Calculated properties

[HSE06 hybrid DFT] ordered Ta1.5Nb2.5N3 (Amm2): V/N = 12 Å3/atom
[r2SCAN+rVV10] PdNb2S2Se4 (C2/m): V/N = 21 Å3/atom
[DFT (PBEsol)] Li2AuSn2 (I41/amd): V/N = 20 Å3/atom
[MACE-MPA-0 (machine-learned potential)] Mg8TaNb3O18 (P3): V/N = 11 Å3/atom
[r2SCAN meta-GGA] Ta2NbWIr (Fmm2): V/N = 17 Å3/atom
[r2SCAN meta-GGA] Hf5NbPd4Al6 (Amm2): V/N = 18 Å3/atom
[DFT (PBEsol)] TiNi3 (I4/mmm): V/N = 11 Å3/atom [lab value: TiNi3 (P63/mmc): volume = 11.67 Å³/atom (diffraction)]
[DFT (PBEsol)] Na2MnBr2Cl2 (Pmm2): V/N = 26 Å3/atom